Computed values

## Ga₂AlBN₄ (P4̄2m, #111), +1.5% equibiaxial strain in (001)
DFT-PBEsol results
volume: 9.7 Å³ per atom

## CaMoO4 (I41/a), on the lattice of SrMoO4
HSE06@PBE results
calculated smallest direct gap: 5.305 eV
measured: unstrained CaMoO4 (tetragonal scheelite, I41/a): band gap = 3.79 eV (powder, UV-vis diffuse reflectance)

## ordered RbBr₀.₅Cl₀.₅ (P4/mmm, #123)
PET-OMAD-S (machine-learned potential) results
transverse speed of sound in a polycrystal: 1.557 km/s
elastic Debye temperature: 154.0 K

## CaPd₂As₂ (I4/mmm, #139)
DFT-PBEsol results
density of states within about 0.2 eV of the Fermi level: 0.363 states/eV per atom
shear modulus (Hill average): 30.59 GPa
Young's modulus (Hill average): 83.34 GPa
elastic constant C11: 149.5 GPa
elastic constant C12: 56.54 GPa
elastic constant C13: 86.26 GPa

## BaBr₂ (Pnma, #62), lattice parameters set to BaCl₂ values
SCAN results
remark: doubtful
hole mass (harmonic mean over directions): 0.880 m_e

## Ru₂Al₃ (I4/mmm, #139)
DFT-PBEsol results
volume: 13.5 Å³ per atom

## Ta3V (Fm-3m)
DFT (LDA) results
calculated band gap: 0.00 eV

## pyrite-type RuS₂ (Pa3̄, #205), lattice parameters set to CuS₂ values
vdW-DF-cx results
calculated band gap: 0.55 eV
measured: unstrained RuS2 (laurite, Pa-3): band gap = 1.4 eV (approximate value)

## Rb₂PtC₂ (P3̄m1, #164), lattice parameters set to Cs₂PtC₂ values
DFT-PBE results
calculated smallest direct gap: 0.970 eV

## Ti₂NbCN₂ (I4mm, #107)
DFT-PBEsol results
energy of formation: -1.43 eV per atom

## ScAl₂N₃ (P3̄m1, #164)
DFT-PBE results
calculated band gap: 1.07 eV

## ordered Ge₀.₂₅Si₀.₇₅ (P4̄m2, #115), -0.8% equibiaxial strain in (001)
DFT-PBEsol results
transverse speed of sound in a polycrystal: 4.327 km/s
elastic Debye temperature: 522.3 K